We ran DFT-LDA on InGa₂N₂As [Imm2, No. 44] and found that its density of states within about 0.4 eV of the Fermi level is 0.132 states/eV per atom.
We ran MACE-MPA-0 (machine-learned potential) on NbRuAu [Cmcm, No. 63] and found that its lowest optical phonon at the zone centre (negative if imaginary) is 53.53 cm⁻¹.
We ran PBEsol+DMFT on a neutral Ir vacancy in Fe6IrGa [R-3m] (32-atom cell) and found that its largest lasting moment of a d shell in the paramagnet is 2.338 μB and its largest instantaneous moment of a d shell is 2.655 μB.
When the neutral V_P defect in InAlPAs [I2₁2₁2₁, No. 24] (32 atoms/cell) is calculated with HSE06 hybrid DFT (remark: doubtful), the calculated widest gap near the Fermi level is 0.861 eV, the net spin moment of the cell is 0.500 μB and the largest spin moment on one atom is 0.045 μB.
When In₂Ga₆As₃PSb₄ [Fmm2, No. 42] is calculated with r2SCAN meta-GGA, the volume is 27 Å³/atom.
We ran HSE06+D3(BJ) on a 2D sheet of VOBr₂ [Immm, No. 71] (1 monolayer) and found that its net moment is 0.2 μB/atom.
Experimentally, Bi3Se4 (R-3m) has a formation enthalpy of -204.5 kJ/mol (powder, 298 K, EMF of concentration cells). When Bi3Se4 [R-3m] is calculated with DFT-LDA, the energy of formation is -0.3 eV/atom.
When the Lu_Mo defect in MoO₃-II (on 1 of 8 sublattice sites) is calculated with TM, the net spin moment of the cell is 3 μB and the largest spin moment on one atom is 1.210 μB.